First-principles data

Within r²SCAN, tetragonal CdPt5Pd2 (space group I4/mmm, tetragonal) is found to have a V/N of 15.5 Å^3/atom.
MoPt2Se3Te3 (space group P3m1) was studied in LDA, where its V/N equals 22.3 Å^3/atom.
Within PBEsol, orthorhombic PtSn4 (space group Ccce, orthorhombic) (uniaxial strain ∥ [100]: +1%) is found to have a V/N of 23.6 Å^3/atom. In the lab, unstrained PtSn4 (Ccce) shows a volume of 23.39 Å³/atom (diffraction).
Within HSE06, orthorhombic CsSnI3 (space group Cmcm, orthorhombic) is found to have a V/N of 46.3 Å^3/atom. Experiment gives CsSnI3 (Pnma) a volume of 43.59 Å³/atom (300 K, diffraction).
Within r²SCAN, BiNiO3 (space group R3c) (+2% uniaxial strain along [0001]) is found to have a V/N of 11.4 Å^3/atom.
Within PBEsol, trigonal Fe3Co2Ni5 (space group P3m1, trigonal) is found to have a V/N of 10.6 Å^3/atom.
Within PBEsol, RbKHgSb (space group P-6m2) is found to have a V/N of 37.2 Å^3/atom.
Within GAM, Zr5TaGe4 (space group P4/m) (-2% biaxial strain in the (001) plane) is found to have a V/N of 18.3 Å^3/atom.
Within r²SCAN, cubic BaFeO3 (uniaxial strain ∥ [111]: -1.2%) is found to have a V/N of 12.2 Å^3/atom. In experiments on unstrained BaFeO3 (R3m), the volume is 13.08 Å³/atom (293 K, diffraction).
T′-La2CuO4 (biaxially strained by -0.8% in the (100) plane) was studied in MACE-MPA-0 (machine-learned potential), where its V/N equals 14.5 Å^3/atom. Measurements on unstrained La2CuO4 (Cmce) find a volume of 13.58 Å³/atom (diffraction).
Within PET-MAD-S 1.6 (machine-learned potential), CsPbBr3 (space group P4/mbm) is found to have a V/N of 40.7 Å^3/atom. Experimentally, CsPbBr3 (Pnma) has a volume of 39.66 Å³/atom (293 K, diffraction).
rhombohedral Sr2TiBiS6 (space group R-3, rhombohedral) was studied in MACE-MPA-0 (machine-learned potential), where its V/N equals 24.9 Å^3/atom.